| Formula | Space group | Case | Method | Remark | Result | experiment |
|---|---|---|---|---|---|---|
| BaSrMg2Ge2 | P4mm | - | DFT-r2SCAN | - | mean atomic volume 27.6 Å³ per atom | - |
| CeLiGe | P63/mmc | - | PET-OMat-S (machine-learned potential) | - | mean atomic volume 21.8 Å³ per atom | - |
| VFe4Pd | F-43m | - | vdW-DF-cx | doubtful: it includes the strain energy of another functional's geometry | heat of formation -0.01 eV atom⁻¹ | - |
| Ga2Al3N5 | I4/mmm | +1.2% shear strain between [110] and [001] | r²SCAN+rVV10 | - | theoretical VBM–CBM gap 2.57 eV | Ga2Al3N5 (alloy, P63mc): band gap = 5.0 eV (film, 10 K, band-edge photoluminescence peak) |
| BaMgZnGa2 | I-4m2 | - | r²SCAN+D3(BJ) | - | heat of formation -0.37 eV atom⁻¹ | - |
| ordered CdSe0.8Te0.2 | C2/m | - | LAK | doubtful: it includes the strain energy of another functional's geometry | heat of formation -0.58 eV atom⁻¹ | - |
| Ba4AuZn | P4/mmm | - | optPBE-vdW | - | heat of formation -0.39 eV atom⁻¹ | - |
| YZnAsO | P4/nmm | constrained to the YZnPO lattice | DFT-r2SCAN | - | theoretical VBM–CBM gap 1.61 eV | unstrained YZnAsO (P4/nmm): band gap = 1.9 eV (optical) |